Computed values

| formula | symmetry | system | measured | theory | remark | result |
|---|---|---|---|---|---|---|
| perovskite-type Rh3LaB (111) | - | outermost layer a half layer of B, subsurface LaRh3 | - | r²SCAN | - | specific surface energy 1.86 J/m2 |
| orthorhombic potassium beryllium phosphate (KBePO4) | Pna21, no. 33 | Be-site Al | - | HSE06 | - | (+1/-1) transition level above the valence band 5.70 eV; (+1/-1) transition level below the conduction band 1.51 eV |
| CdGeAs1.792P0.208 | I-42d | random alloy | - | HSE06 | - | computed E_g 0.64 eV |
| (Al0.625Y0.375)2O3 | R-3c, no. 167 | randomly mixed alloy | undoped Al1.25Y0.75O3 (Ia-3d): band gap = 8.0 eV | HSE06 | The cell didn't keep the structure that is given, since its atoms moved up to 1.3 Å from their sites, so its values are those of a distorted form | computed E_g^SOC 5.78 eV |
| monoclinic Mg3Ag2Br8 | C2/m, no. 12 | - | - | r²SCAN+rVV10 | - | computed lowest direct bandgap 3.45 eV |
| w-aluminum nitride | - | Al-site Zr adjacent to interstitial H | - | PBE0 | - | binding energy (isolated defects minus complex) for Zr_Al⁺¹ + H_i⁺¹ ⇌ (Zr_Al–H_i)⁺² -0.33 eV; binding energy (isolated defects minus complex) for Zr_Al⁺¹ + H_i⁻¹ ⇌ (Zr_Al–H_i)⁰ 1.32 eV; binding energy (isolated defects minus complex) for Zr_Al⁰ + H_i⁻¹ ⇌ (Zr_Al–H_i)⁻¹ 0.79 eV |
| tetragonal Ta2CrO6 | P42/mnm, no. 136 | - | - | r²SCAN+U | - | first-neighbor distance r(Ta–O) 2.00 Å; first-neighbor distance r(Cr–O) 2.04 Å |
| orthorhombic Ga2Ca2O5 (010) | Ima2, no. 46 | outermost layer a half layer of O, subsurface O, from the bulk band edges | - | HSE06 | - | VBM depth below vacuum 7.39 eV |
| tetragonal hafnium silicate (HfSiO4) | I41/amd, no. 141 | O-site F adjacent to Hf-site La | - | r²SCAN | - | minimum computed energy of the pair at 4.04 Å relative to the pair at its shortest separation (total charge 0) 0.43 eV; minimum computed energy of the pair at 4.24 Å relative to the pair at its shortest separation (total charge 0) 0.34 eV; minimum computed energy of the pair at 4.35 Å relative to the pair at its shortest separation (total charge 0) 0.39 eV; minimum computed energy of the pair at 4.53 Å relative to the pair at its shortest separation (total charge 0) 0.16 eV; minimum computed energy of the pair at 4.89 Å relative to the pair at its shortest separation (total charge 0) 0.35 eV |
| NASICON-type rubidium zirconium phosphate | - | O-site C, Wyckoff site 36f, x = 0.05, y = 0.21, z = 0.2, optimal growth conditions for forming this defect | - | r²SCAN with HSE06 band edges | further charges may be stable | ΔE_f(q = -2) with the Fermi energy at the VBM 13.15 eV |
| trigonal ZnCdTe2 | P3m1, no. 156 | Zn-site Li | - | r²SCAN+rVV10 with HSE06 band edges | - | (0/-1) acceptor level above the valence band 0.08 eV; (0/-1) acceptor level below the conduction band 1.61 eV |
| trigonal barium dodecahydro-closo-dodecaborate (BaB12H12) | P31c, no. 159 | (10-10) slab, outermost layer H (out of BH2), subsurface a half layer of H, BH (out of BH2) and BH, from the bulk band edges | - | r²SCAN | - | electron affinity χ 1.66 eV |
| orthorhombic Ca3SrGe2 | Pmc21, no. 26 | Sr-site Li | - | DD-RSH-CAM | - | (0/-1) acceptor level above the valence band 0.01 eV; (0/-1) acceptor level below the conduction band 0.75 eV |
| monoclinic silver cyanate (AgOCN) | P21/m, no. 11 | (001) slab, outermost layer O, subsurface C and N | - | r²SCAN+rVV10 | - | specific surface energy 0.37 J/m2 |
| NaBa3TaO6 | R-3c | Na vacancy, in the growth that favours it most | - | r²SCAN with HSE06 band edges | further charges may be stable | energy of defect formation with the Fermi level at the gap centre -0.21 eV |
| hexagonal cadmium selenide | - | Se-site As | CdSe (P63mc): defect level above the valence band = 750 meV, or 0.75 eV (for As, acceptor) | HSE06 | - | (0/-1) acceptor level above the valence band 0.65 eV; (0/-1) acceptor level below the conduction band 0.93 eV |
| orthorhombic LaGaO3 | Pnma | Ga vacancy | - | r²SCAN with HSE06 band edges | further charges may be stable | unpaired-electron count n_unp at a net charge of +1 0.00; unpaired-electron count n_unp at a net charge of -2 1; unpaired-electron count n_unp at a net charge of -3 0.00 |
| tetragonal AlInCu2S4 | I-42m, no. 121 | In-site Sn | - | r²SCAN with HSE06 band edges | - | (+1/0) donor level above the valence band 1.07 eV; (+1/0) donor level below the conduction band 0.69 eV; (0/-1) acceptor level above the valence band 1.45 eV; (0/-1) acceptor level below the conduction band 0.31 eV |
| orthorhombic MnNbP (001) | Pnma, no. 62 | outermost layer Mn, subsurface P | - | r²SCAN | - | direction-averaged surface stress (tensile positive) 1.7 N/m |
| hexagonal GaLiGe (10-11) | P63mc, no. 186 | outermost layer a half layer of Li, subsurface Ga | - | r²SCAN | - | average surface energy 0.89 J/m2; mean tensile surface stress τ (in-plane average) 1.1 N/m |
| hexagonal RhScAs (10-10) | P-62m, no. 189 | outermost layer a half layer of Rh, subsurface As | - | r²SCAN | - | WF 3.91 eV |
| La3CBi | Pnma | (100) surface, ending in La over La and C | - | r²SCAN+rVV10 | - | direction-averaged surface stress (tensile positive) 0.7 N/m |
| AgAlTeSe | I212121 | N on Te's site, in the growth that favours it most | - | r²SCAN+rVV10 with HSE06 band edges | - | ΔE_f(q = 0) with the Fermi energy at the VBM 3.56 eV; ΔE_f(q = -1) with the Fermi energy at the VBM 3.65 eV |
| monoclinic La2O4 (11-1) | C2/m, no. 12 | outermost layer O, subsurface O and La, from the bulk band edges | - | r²SCAN | - | VBM depth below vacuum 5.32 eV |